Computed values

CMn2 in P-3m1 / r2SCAN+rVV10 / theoretical band gap Eg: 0.00 eV
CH5NO2 in Pc, at 4 GPa / HSE06+D3 / theoretical band gap Eg: 6.02 eV
Sr2WO4 in I4/mmm, +3% biaxial strain in the (100) plane / DFT-PBEsol / theoretical band gap Eg: 0.00 eV
BiNbO4 in C2/c, +1.5% biaxial strain in the (010) plane, other dimensions held / DFT-HSE06 / theoretical band gap Eg: 3.90 eV; vs experiment: unstrained BiNbO4 (phase not stated): band gap 2.6 eV
Na2La2SbCl5 in I4/mmm / revPBE0 / theoretical band gap Eg: 1.18 eV
Li2ThBi2 in P-3m1, at 3 GPa / HSE12+SOC (remark: doubtful: the gap is so narrow that the bands may be crossed or inverted) / theoretical band gap Eg: 0.05 eV
ε-InSe in P-6m2, +3.6% uniaxial strain along [11-20], other dimensions held / HSE12s / theoretical band gap Eg: 0.97 eV; vs experiment: unstrained InSe (P-6m2): band gap 1.31 eV (4 K, near-band-edge photoluminescence peak)
PtCu3 in Pmm2, -3% uniaxial strain along [010] / DFT-HSE06 / theoretical band gap Eg: 0.00 eV; vs experiment: unstrained PtCu3 (disordered fcc (A1), Fm-3m): band gap 0 eV (metallic, no gap)